Simulation summary

[HSE06] Ti2Pt2SiGe in P-4m2, tetragonal, uniaxially strained by -2.4% along [100]: theoretical smallest direct gap = 1.514 eV
[PBE+D3] Al2Se3 in C2/m: theoretical smallest direct gap = 0.752 eV; vs observed: Al2Se3 (defect wurtzite, P63mc): band gap 3.1 eV (300 K)
[LDA] Y2ScInN4 in Cm, monoclinic, ε = -2.25% along [100], all other strain components zero: theoretical smallest direct gap = 1.307 eV
[GW (G0W0 from PBE)] AlSb in F-43m: theoretical smallest direct gap = 2.015 eV; vs observed: smallest direct gap 2.3 eV
[HSE06] cubic perovskite BaTiO3, uniaxially strained by +2% along [001]: theoretical smallest direct gap = 3.201 eV; vs observed: unstrained BaTiO3 (Pm-3m): band gap 3.41 eV (thermal gap from high-temperature equilibrium conductivity (above 600 C), conductivity minimum vs PO2)
[PBE] Hf3ZrS8 in P-4m2, on the lattice of Hf3TiS8: theoretical smallest direct gap = 0.684 eV
[PBE] Ta3NbO10 in Pm, monoclinic: theoretical smallest direct gap = 2.569 eV
[r2SCAN] BaMgSe2O7 in Ama2, orthorhombic, using the BaMgTe2O7 cell parameters: theoretical smallest direct gap = 0.635 eV
[HSE06@PBE] theta-Al2O3, biaxially strained by +3% in the (001) plane: theoretical smallest direct gap = 6.183 eV; vs observed: unstrained Al2O3 (hR10, R-3c): band gap 8.7 eV (ceramic, >99% purity)
[HSE06@PBE] Bi4PO4Cl in C2/m, monoclinic, biaxially strained by -2% in the (001) plane: theoretical smallest direct gap = 0.875 eV
[PBE] SnZrSi2O8 in Amm2, at 1.5 GPa: theoretical smallest direct gap = 3.120 eV
[HSE06@PBE] HfSnO4 in Cmmm, orthorhombic, biaxially strained by +1.6% in the (010) plane, cell otherwise fixed: theoretical smallest direct gap = 3.826 eV